DFT results

| formula | space group | system | functional | mean atomic volume [Å³/atom] | measured |
|---|---|---|---|---|---|
| WSeF2 | C2/c | - | r²SCAN+U+rVV10 | 17.6 | - |
| tetragonal Ag2AsCuS4 | I-42m | - | r2SCAN meta-GGA | 20.9 | - |
| triclinic Fe13Si2 | P-1 | - | r2SCAN meta-GGA | 11.5 | - |
| monoclinic InS2 | C2/m | treated as non-magnetic | r²SCAN+rVV10 | 22.8 | - |
| tetragonal BeCo2 | I4/mcm | - | GGA-PBEsol | 9.2 | - |
| monoclinic AlS3Sr2 | P21 | - | r2SCAN meta-GGA | 26.4 | - |
| monoclinic Cu3TeTi8 | C2/m | - | HSE06+D3 | 15.1 | - |
| tetragonal GaMnPd2 | I4/mmm | - | r2SCAN meta-GGA | 14.5 | - |
| tetragonal FeGeHY | P4/nmm | - | GGA-PBEsol | 13.7 | - |
| Zr2TiN4 | R-3m | - | r2SCAN meta-GGA | 11.6 | - |
| hexagonal calcium monoselenide | P63/mmc | - | r2SCAN meta-GGA | 31.9 | - |
| monoclinic K2C2N8·2H2O | P21/c | - | r²SCAN+rVV10 | 11.4 | - |
| monoclinic O5Pd2S | P2/m | - | r²SCAN+rVV10 | 12.3 | - |
| monoclinic Cr2OSe4Si | C2/m | - | r²SCAN+rVV10 | 20.9 | - |
| orthorhombic CN2ScTi2 | Immm | - | r2SCAN meta-GGA | 10.3 | - |
| tetragonal BaBe2N2 | I4/mcm | - | r2SCAN meta-GGA | 13.4 | - |
| tetragonal Co2InZr2 | P4/mbm | - | r2SCAN meta-GGA | 17.4 | - |
| tetragonal La4NiSb5 | P4mm | - | r²SCAN+rVV10 | 30.3 | - |
| monoclinic BiNbO5Sr | P21/c | - | r2SCAN meta-GGA | 14.2 | - |
| orthorhombic GaSi2Zr | Cmcm | - | r2SCAN meta-GGA | 17.5 | - |
| MgZn2-type Ni2U | - | - | r2SCAN meta-GGA | 14.3 | volume = 14.69 Å³/atom (diffraction) |
| trigonal Co9MnSi2Tm5Zr | P3m1 | - | r2SCAN meta-GGA | 14.7 | - |
| monoclinic Ga2PtSn2 | C2/c | treated as non-magnetic | r2SCAN meta-GGA | 21.0 | - |
| trigonal N16S8TaTi15 | P3m1 | - | r2SCAN meta-GGA | 12.1 | - |
| Y2Cr2S5 | P2/c | - | r²SCAN+rVV10 | 21.2 | - |
| monoclinic CoMn2O5 | Cc | - | r²SCAN+U | 10.3 | - |
| monoclinic CMnMo | P2/m | - | r2SCAN meta-GGA | 11.6 | - |
| PdSi6 | R-3m | - | r2SCAN meta-GGA | 19.3 | - |
| TaRh3Ge | Cmmm | - | r2SCAN meta-GGA | 14.6 | - |
| monoclinic HfInTe5Y | P21/m | - | r2SCAN meta-GGA | 36.2 | - |
| Cu2ZrO3 | P-1 | - | r2SCAN meta-GGA | 12.5 | - |
| cubic O8SiSn6 | F-43m | - | r²SCAN+rVV10 | 18.1 | O8SiSn6 (P63mc): volume = 18.77 Å³/atom (diffraction) |